DFT results

Formula; Space group; Case; Functional; Remark; Result; experimental value
La2RuScO6; P4/mmm, #123; at p = 3 GPa; GGA-PBEsol; doubtful; largest spin moment on one atom 0.461 μB; -
As2SeTe2; R-3m, #166; -; PBE+D3(BJ); -; lowest optical phonon at the zone centre (negative if imaginary) 56.08 cm⁻¹; -
HfSeTe; -; two-dimensional structure, +3% in-plane biaxial strain; WC; doubtful: the gap is so narrow that the bands may be crossed or inverted; calculated smallest direct gap 0.800 eV; -
Fe3Co; Pm-3m; on the lattice of Fe3Pt; revPBE; -; magnetic moment 2.46 μB/atom; unstrained Fe3Co (phase not stated): saturation moment per atom 2.5 μB (approximate peak value of Fe-Co alloys near this composition)
ZrTiO4; P2/c; -; rigid-ion Morse (force field); -; volume 12.8 Å³/atom; -
WTi3Si4; Pm, #6; +0.5% uniaxial deformation along [100]; GGA-PBEsol; -; "lattice constant a 4.947 Å; lattice constant b 3.650 Å; lattice constant c 6.333 Å; density 6.385 g/cm³; mean distance to the nearest neighbour 2.460 Å; shortest distance from Si to its first shell of neighbours 2.388 Å"; -
indium monotelluride; -; two-dimensional structure, +0.5% in-plane uniaxial strain perpendicular to the shortest lattice vector; HSE06@PBE; -; calculated smallest direct gap 1.930 eV; -
KSrZrNbO6; F-43m, #216; -; HSE06@PBE; -; calculated band gap 4.24 eV; -
BaSnO2; P4mm, #99; -; rVV10; doubtful; mean distance from the Ba site to its 4 nearest neighbours 2.666 Å; -
FeAuNi2; R-3m; -; GGA-PBEsol; -; "Drude plasma energy (along c) 5.240 eV; resistivity times mean free path, ρλ (mean over directions) 6.926 10⁻¹⁶ Ω m²; resistivity times mean free path, ρλ (in the basal plane) 5.734 10⁻¹⁶ Ω m²; resistivity times mean free path, ρλ (along c) 11.85 10⁻¹⁶ Ω m²"; -
RbCdF3; Pm-3m; -2.25% biaxial strain in the (110) plane; RPBE; -; volume 18.7 Å³/atom; -
GdPtSi2; Immm, #71; -; PBE+U; -; magnetic moment 0.00 μB/atom; -
TiWPtAl; P4mm; -; LDA; -; "density of states within about 0.2 eV of the Fermi level 0.776 states/eV per atom; mean Fermi velocity 3.436 10⁵ m/s"; -
PtPdSe2S2; P21/c, #14; +1.6% isotropic strain within the (001) plane; LDA; -; calculated smallest direct gap 0.752 eV; -
silver chromium disulfide; R3m, #160; -; PBEsol+U; -; magnetic moment 0.75 μB/atom; -
tantalum pentoxide; I4/mmm, #139; at p = 2.5 GPa; MACE-MPA-0 (machine-learned potential); -; volume 18.6 Å³/atom; Ta2O5 (Pmmm) at ambient pressure: volume 12.73 Å³/atom (diffraction)
Rb2HfI6; Fm-3m, #225; -; r²SCAN; -; "density 4.661 g/cm³; mean distance to the nearest neighbour 3.127 Å; lattice constant a 11.65 Å; mean distance from the Hf site to its 6 nearest neighbours 2.843 Å"; -
KYSn2O6; Amm2; at 5 GPa; GGA-PBEsol; -; calculated smallest direct gap 2.700 eV; -
SnSi2; Cm, #8; +2.4% uniaxial deformation along [100]; GFN1-xTB (tight binding); -; volume 24.9 Å³/atom; -
NbTaCSi; P4/mmm; on the lattice of HfTaCSi; GGA-PBE; -; "mean distance to the nearest neighbour 2.458 Å; mean distance from the Nb site to its 6 nearest neighbours 2.466 Å"; -
Cd3Zn5S8; P3m1; -; PET-MAD-S 1.6 (machine-learned potential); -; bulk modulus 67 GPa; -
Mn3Sn; P63/mmc, #194; collinear AFM, moments changing sign from one (0001) plane to the next; GGA-PBEsol; -; "density of states within about 0.2 eV of the Fermi level 0.681 states/eV per atom; largest spin moment on one atom 1.866 μB; energy relative to the ferromagnetic start -42.12 meV per Mn atom"; Mn3Sn (P63/mmc): ordered moment 3 μB (for Mn, by neutron diffraction)
TaVO5; Pm, #6; at p = 9 GPa; PET-OMAD-S (machine-learned potential); -; volume 11.2 Å³/atom; TaVO5 (Pnma) at ambient pressure: volume 16.19 Å³/atom (diffraction)
W3MoS2Se6; P3m1; -1.2% uniaxial strain along [11-20]; PBE+D3(BJ); -; "hole mass (harmonic mean over directions) 1.064 m_e; energy relative to the unstrained cell 1.894 meV/atom; uniaxial stress, positive in tension -2.540 GPa"; -
Rb4Si2GeCS2; Cm, #8; +1.6% uniaxial deformation along [100]; GGA-PBE; doubtful: the result may have an error that comes from the set-up or the analysis; hole mass (harmonic mean over directions) 2.498 m_e; -
ZrSi4C5; R3m; -; GGA-PBE; doubtful; hole mass (harmonic mean over directions) 0.803 m_e; -
MgOsO3; R-3, #148; -; GGA-PBEsol; -; magnetic moment 0.18 μB/atom; -
TiCrAlC; P-3m1, #164; P3m1 atomic arrangement with 17% mixed pairs; GGA-PBEsol; -; formation energy -0.47 eV/atom; -
CsGaRe2O6; P4/mmm; +2.25% shear strain between [100] and [001]; RPBE; -; calculated band gap 0.00 eV; -
Sn2SeCTe5; P3m1; -; rVV10; -; volume 29.4 Å³/atom; -
ordered Mg0.4Zn0.6O; Cm, #8; -1% isotropic strain within the (001) plane; r²SCAN; -; calculated band gap 2.08 eV; Mg0.4Zn0.6O (alloy, wurtzite, P63mc): optical gap 4.35 eV (film, 298 K, approximate, excitonic absorption edge, barrier layers, optical transmittance)
molybdenum trioxide-II; P21/m, #11; -; HSE06@PBE; -; calculated band gap 3.34 eV; MoO3 (orthorhombic layered, Pnma): band gap 3.0 eV